Computed values

crystal  space group  method  μ_spin(Ru) [Bohr magnetons]  measured
Ba4Ru3O10  Cmce  MS2  0.90  ordered moment 1 μB (for Ru, roughly, the largest, on the Ru at the trimers' ends)
layered perovskite distrontium ruthenate  I4/mmm, #139  BLYP  0.59  -
rutile-type ruthenium dioxide  -  rev-vdW-DF2  0.00  -
9R-BaRuO3  R-3m  revTPSS  0.72  -
B2 RuGa  Pm-3m  optB88-vdW  0.00  -